Simulation summary

MACE-MPA-0 (machine-learned potential) predicts that SrZnO2 (P3121) (remark: without LO-TO splitting) has a highest zone-center phonon of 563 cm-1.
EDIP (force field) gives silicon carbide (SiC) (P4₂/mnm, tetragonal) a volume of 11.3 Å³/atom. As measured, SiC (R3m) has a volume of 10.36 Å³/atom (diffraction).
hybrid DFT (HSE06) gives Hf₃ZrN₂S₂ (P3m1, trigonal) (in the unit cell of Hf₃ZrC₂S₂) a density of states within about 0.2 eV of the Fermi level of 0.358 states/eV per atom.
HISS predicts that Sr₂Ge₃Al (P6̄m2, hexagonal) has a volume of 25.2 Å³/atom.
DFT (LDA) gives CsYS2 (R-3m) a computed band gap of 1.80 eV.
DFT (r2SCAN) gives YAu₂Ge₂ (I4/mmm, tetragonal) (at p = 9 GPa) a computed band gap of 0.00 eV.
BEEF-vdW predicts that ReWSe₃Te (P3m1, trigonal) has a density of states within about 0.2 eV of the Fermi level of 0.497 states/eV per atom.
hybrid DFT (HSE06) predicts that CaRuO₄ (I4₁/a, tetragonal) (+0.5% (001) biaxial strain) has a computed band gap of 2.05 eV.
DFT-PBEsol predicts that Mg₂Zn₂SeTe₃ (Cm, monoclinic) (in the unit cell of Mg₂Zn₂STe₃) has a lowest optical phonon at the zone centre (negative if imaginary) of 33.52 cm⁻¹, a mean electronic relative permittivity of 6.926 and a long-wavelength refractive index (mean over directions) of 2.632.
DFT (r2SCAN) gives Ti₂AlC (R3m, rhombohedral) a resistivity times mean free path, ρλ (in the basal plane) of 13.68 10⁻¹⁶ Ω m² and a resistivity times mean free path, ρλ (along c) of 114.4 10⁻¹⁶ Ω m².
PET-OMat-S+D3(BJ) (machine-learned potential) gives W₂MoS₆ (Cm, monoclinic) (-1.2% (001) biaxial strain) an energy relative to the unstrained cell of 2.456 meV/atom and a mean in-plane stress, positive in tension of -1.897 GPa.
HSE06+D3(BJ) gives Sn₃S₂Se₄ (P3m1, trigonal) a computed band gap of 1.35 eV.